{"formula": "cubic cesium lead bromide", "xc": "GW (G0W0@PBEsol)", "calculated smallest direct gap [eV]": 2.763}
{"formula": "mercurous sulfate", "sg": "P2/c, No. 13", "xc": "rev-vdW-DF2", "mean electron effective mass [m_e]": 0.37}
{"formula": "Ge1 Pb4", "sg": "R-3m, No. 166", "xc": "TPSS", "density of states within about 0.2 eV of the Fermi level [states/eV per atom]": 0.282}
{"formula": "Ca-Au compound Ca3Au8", "sg": "Im-3m, No. 229", "xc": "DFT-r2SCAN", "formation energy [eV/atom]": -0.54}
{"formula": "Gd-Pt-Hg-Mg compound GdPtHgMg", "sg": "F-43m, No. 216", "case": "at 3 gigapascals", "xc": "DFT-PBE", "net magnetic moment [μB/atom]": 1.78}
{"formula": "Ca2Sc2CAs2", "sg": "P-6m2", "case": "+2.4% uniaxial strain along [0001]", "xc": "DFT-PBE", "remark": "without LO-TO splitting", "highest zone-center phonon frequency [cm-1]": 371}
{"formula": "PbSi2 (lead silicide)", "sg": "I-4m2, No. 119", "case": "same cell size and shape as SnSi2", "xc": "MACE-MPA-0 (machine-learned potential)", "remark": "without LO-TO splitting", "highest zone-center phonon frequency [cm-1]": 436}
{"formula": "Ge1 Si9", "sg": "R3m, No. 160", "xc": "DFT (LDA)", "volume [Å³/atom]": 20.0}
{"formula": "lutetium niobate", "sg": "P-4m2, No. 115", "xc": "HSE03", "calculated smallest direct gap [eV]": 3.133}
{"formula": "sodium arsenide", "sg": "Fm-3m, No. 225", "case": "uniaxial strain ∥ [110]: -1.5%", "xc": "optB88-vdW", "lowest optical phonon at the zone centre (negative if imaginary) [cm⁻¹]": 98.60}
{"formula": "willemite-II silicon nitride", "case": "biaxial ε∥ = -3%, (111) plane", "xc": "DFT-PBE", "lattice constant a [Å]": 6.393, "density [g/cm³]": 3.571, "mean distance to the nearest neighbour [Å]": 1.722, "shortest distance from N to its first shell of neighbours [Å]": 1.718, "longest distance from N to its first shell of neighbours [Å]": 1.744, "strain normal to the (111) plane [%]": 1.426, "experiment": "unstrained Si3N4 (β, P63/m): density 3170 kg/m³"}
{"formula": "Ta-Cu compound TaCu", "sg": "C2/m, No. 12", "xc": "optB88-vdW", "volume [Å³/atom]": 15.3}
{"formula": "Au3Ag5", "sg": "Pm", "case": "+2% uniaxial strain along [100]", "xc": "EAM (force field)", "volume [Å³/atom]": 17.1}
{"formula": "rubidium bromide", "sg": "Fm-3m, No. 225", "case": "same cell size and shape as RbCl", "xc": "B3LYP", "calculated smallest direct gap [eV]": 6.353, "experiment": "unstrained RbBr (Fm-3m): band gap 7.2 eV"}
{"formula": "Mg3ZnTe4 (magnesium zinc telluride)", "sg": "P-43m, No. 215", "case": "+2% equibiaxial strain in (111), other strain components zero", "xc": "PBE0@PBE", "calculated band gap [eV]": 3.06}
{"formula": "Zr2NbN3 (zirconium niobium nitride)", "sg": "I4/mmm, No. 139", "case": "uniaxial strain ∥ [001]: +0.5%", "xc": "DFT-PBE", "mean transverse strain [%]": -0.080}
{"formula": "Cd2 S1 Se1", "sg": "Cm, No. 8", "case": "biaxial ε∥ = -1%, (100) plane", "xc": "DFT-PBE", "longest distance from Se to its first shell of neighbours [Å]": 2.666, "strain normal to the (100) plane [%]": 1.140}
{"formula": "Hf1 S2 Se2 Sn1", "sg": "P3m1, No. 156", "case": "at 2 gigapascals", "xc": "PBE+D3(BJ)", "remark": "without LO-TO splitting", "highest zone-center phonon frequency [cm-1]": 336}
{"formula": "ZrTiNb2N4 (zirconium titanium niobium nitride)", "sg": "R3m, No. 160", "xc": "MS2", "density of states within about 0.2 eV of the Fermi level [states/eV per atom]": 0.395}
{"formula": "Al1 B1 N1 Sb1", "sg": "R3m, No. 160", "xc": "PBE+D3", "density of states within about 0.2 eV of the Fermi level [states/eV per atom]": 0.145}
{"formula": "Co-Fe compound CoFe", "sg": "Pm-3m, No. 221", "case": "uniaxial strain ∥ [111]: +1%", "xc": "EAM (force field)", "energy relative to the unstrained cell [meV/atom]": 1.069, "uniaxial stress, positive in tension [GPa]": 2.958}
{"formula": "SiS2-type beryllium bromide", "case": "uniaxial strain ∥ [001]: -2.4%", "xc": "PBE+D3(BJ)", "longest distance from Be to its first shell of neighbours [Å]": 2.183, "mean transverse strain [%]": 0.568}
{"formula": "Sc2InGaO6 (scandium indium gallium oxide)", "sg": "P-6m2, No. 187", "xc": "DFT-PBEsol", "elastic constant C13 [GPa]": 123.0, "elastic constant C33 [GPa]": 243.6, "elastic constant C44 [GPa]": 77.16, "Poisson's ratio (Hill average)": 0.338, "longitudinal speed of sound in a polycrystal [km/s]": 7.160, "transverse speed of sound in a polycrystal [km/s]": 3.545}
{"formula": "Ge1 N4 Si1 Zn2", "sg": "Pc, No. 7", "xc": "PBE+D3", "calculated smallest direct gap [eV]": 2.796}
{"formula": "monoclinic sodium carbonate", "case": "+1.5% equibiaxial strain in (001), other strain components zero", "xc": "DFT-r2SCAN", "energy relative to the unstrained cell [meV/atom]": 2.400, "mean in-plane stress, positive in tension [GPa]": 2.189}
{"formula": "CuBiV2O7 (copper bismuth vanadium oxide)", "sg": "C2, No. 5", "xc": "DFT-PBEsol", "formation energy [eV/atom]": -1.87}
{"formula": "Mg4SnZnO6", "sg": "P2/m", "case": "at 2 GPa", "xc": "DFT-PBEsol", "hole mass (harmonic mean over directions) [m_e]": 1.585}
{"formula": "Hf3Ti2NbN6 (hafnium titanium niobium nitride)", "sg": "Amm2, No. 38", "xc": "PET-OMat-S (machine-learned potential)", "volume [Å³/atom]": 10.9}
{"formula": "t-zirconia", "case": "+3.6% equibiaxial strain in (001), other strain components zero", "xc": "optB88-vdW", "lowest optical phonon at the zone centre (negative if imaginary) [cm⁻¹]": -73.79}
{"formula": "Al2 C1 Te1", "sg": "R3m, No. 160", "case": "sheared by +1.5% between the [1-100] and [0001] axes", "xc": "rev-vdW-DF2", "energy relative to the unstrained cell [meV/atom]": 0.310, "shear stress [GPa]": 0.342}
{"formula": "1T-titanium ditelluride", "xc": "PBE+D3(BJ)", "density [g/cm³]": 6.678, "mean distance to the nearest neighbour [Å]": 2.748, "lattice constant a [Å]": 3.695, "lattice constant c [Å]": 6.375, "mean distance from the Ti site to its 6 nearest neighbours [Å]": 2.748, "experiment": "density 6.34 g/cm³ (hexagonal), a = 3.777, c = 6.498 Å (diffraction structure refinement)"}
{"formula": "CuSnO2 (copper tin oxide)", "sg": "P4mm, No. 99", "xc": "DFT (LDA)", "density of states within about 0.2 eV of the Fermi level [states/eV per atom]": 0.443, "mean Fermi velocity [10⁵ m/s]": 3.291}